Simulation summary

With DD-r2SCANH, we obtain for YClBr2 (space group C2/m, #12) (+0.75% isotropic strain within the (001) plane) a theoretical band gap of 7.03 eV.

Calculations on GeSiC2 (space group P-4m2, #115) (+1% isotropic strain within the (001) plane) with hybrid DFT (HSE06) yield a theoretical band gap of 2.41 eV.

With HSE06+D3, we obtain for YHBrI (space group P63mc, #186) a theoretical band gap of 4.09 eV.

With hybrid DFT (HSE06), we obtain for CaWS4 (space group I41/a, #88) a theoretical band gap of 1.70 eV.

Calculations on TaNbRu6 (space group P4/mmm) with BEEF-vdW yield a theoretical band gap of 0.00 eV.

Calculations on CdMg6S7 (space group R3m, #160) with hybrid DFT (HSE06) yield a theoretical band gap of 3.40 eV.

Calculations on Tl2ZrF6 (space group P-3m1, #164) (+3% biaxial strain parallel to (0001), zero out-of-plane strain) with hybrid DFT (HSE06) yield a theoretical band gap of 6.13 eV.

Calculations on In2ZrF6 (space group P-3m1, #164) with hybrid DFT (HSE06) yield a theoretical band gap of 3.86 eV.

Calculations on Rb3Tl2InO6 (space group C2/m, #12) (fixed Cs3Tl2InO6 cell) with DFT (r2SCAN) yield a theoretical band gap of 1.25 eV.

With DFT (PBEsol), we obtain for Ag2CuPS4 (space group I-4, #82) a theoretical band gap of 1.06 eV.

Calculations on AuGaSe2O8 (space group C2/m, #12) with hybrid DFT (HSE06) yield a theoretical band gap of 2.87 eV.

Calculations on TiReSSe3 (space group P3m1, #156) with HSE06+D3(BJ) yield a theoretical band gap of 0.00 eV.

Calculations on HfV3Ru4 (space group P4/mmm) with optB88-vdW yield a theoretical band gap of 0.00 eV.

With rev-vdW-DF2, we obtain for Zr4GeSi (space group I422, #97) a theoretical band gap of 0.00 eV.

Experimentally, HfSiO4 (amorphous) has a band gap of 6.0 eV. Calculations on hafnon (hafnium(IV) silicate) with DSH yield a theoretical band gap of 8.73 eV.

Calculations on MnGa2S2Se2 (space group P1, #1) with M08-HX yield a theoretical band gap of 5.30 eV.

Calculations on aluminium monoxycarbide (space group R-3m, #166) with LMBJ yield a theoretical band gap of 1.89 eV.

Calculations on CrB-type HfNi with hybrid DFT (HSE06) yield a theoretical band gap of 0.00 eV.

With optB86b-vdW, we obtain for Zr4CN (space group Cmmm) (-2% biaxial strain in the (010) plane) a theoretical band gap of 0.00 eV.

Calculations on Lu3AsS2 (space group P-3m1, #164) with DFT (LDA) yield a theoretical band gap of 0.00 eV.

Calculations on CuPt-ordered GaAlAs2 (space group R3m) (at 1 GPa) with hybrid DFT (HSE06) yield a theoretical band gap of 1.83 eV.

Calculations on LaCu2InO4 (space group P-3m1, #164) (+3% biaxial strain parallel to (0001), zero out-of-plane strain) with DFT (PBEsol) yield a theoretical band gap of 0.00 eV.

With hybrid DFT (HSE06), we obtain for BeCdSe2 (space group P-4m2, #115) (+1% isotropic strain within the (001) plane) a theoretical band gap of 2.51 eV.

With DFT (r2SCAN), we obtain for Au3Ni2In (space group P-6m2, #187) a theoretical band gap of 0.00 eV.

Calculations on Cd3SSe2 (space group P31m, #157) with DFT (PBEsol) yield a theoretical band gap of 0.65 eV.

Experiment gives LaZnPO (phase not stated) an optical gap of 1.7 eV (direct allowed; weak absorption tail below 3 eV, assigned with bulk data and calculations, optical absorption). With Hartree-Fock+SOC, we obtain for LaZnPO (space group R-3m, #166) a theoretical band gap of 7.52 eV.

With DFT (LDA), we obtain for Pt3S2Se4 (space group P3m1) (on the lattice of Sn3S2Se4) a theoretical band gap of 0.36 eV.

With hybrid DFT (HSE06), we obtain for InScCu2O2Te2 (space group P4mm, #99) a theoretical band gap of 0.00 eV.

Calculations on In2GaAs2Sb (space group P3m1) (-0.8% uniaxial strain along [0001]) with r2SCAN+SOC yield a theoretical band gap of 0.00 eV.

In the lab, unstrained Ru (hexagonal, P63/mmc) shows a band gap of 0 eV (a metal, no gap). With hybrid DFT (HSE06), we obtain for hexagonal close-packed elemental ruthenium (-1.5% axial strain in the [11-20] direction) a theoretical band gap of 0.00 eV.

Calculations on Ba2SrCaSe4 (space group P2/m, #10) with hybrid DFT (HSE06) yield a theoretical band gap of 2.79 eV.

Measurements on Al0.5In0.5P (alloy, F-43m) find a smallest direct gap of 2.69 eV (film, 5 K). With DFT (PBEsol), we obtain for InAlP2 (space group P-4m2, #115) (+1.5% isotropic strain within the (100) plane) a theoretical band gap of 1.21 eV.